First-principles data

When Ga4TeSe2S (P3m1) is calculated with MACE-MPA-0+D3(BJ) (machine-learned potential), the volume is 25.3 A^3/atom.

When Zr3Si3N8 (R3) (-1.2% biaxial strain in the (0001) plane) is calculated with PBEsol, the total energy per atom referenced to zero strain is 3.577 meV atom⁻¹ and the average in-plane stress (tensile positive) is -4.178 GPa.

We ran SCAN on ScTaO4 (scandium tantalate) (#36) (under 5 GPa pressure) and found that its calculated min. direct gap is 4.301 eV.

When ScInN2 (#156) is calculated with PBEsol, the GH is 47.06 GPa, the modulus of elasticity (Hill average) is 126.9 GPa, the elastic stiffness coefficient c11 is 224.9 GPa, the elastic stiffness coefficient c12 is 124.2 GPa and the elastic stiffness coefficient c13 is 106.6 GPa.

We ran PBE on Cr3ZrB2 (#191) and found that its volume is 11.5 A^3/atom.

When InGa2AlSb4 (Pmm2) (-1.6% biaxial strain in the (001) plane) is calculated with PBEsol, the volume is 29.7 A^3/atom.

We ran PBE on AlMnY2O6 (#148) (with the lattice vectors of La2MnAlO6) and found that its net magnetization is 0.40 Bohr magnetons per atom.

We ran PET-OMAD-S+D3(BJ) (machine-learned potential) on geikielite (magnesium titanate) (under 6 GPa pressure) and found that its volume is 9.7 A^3/atom. Experimentally, MgTiO3 (R-3) at ambient pressure has a volume of 10.26 Å³/atom (diffraction).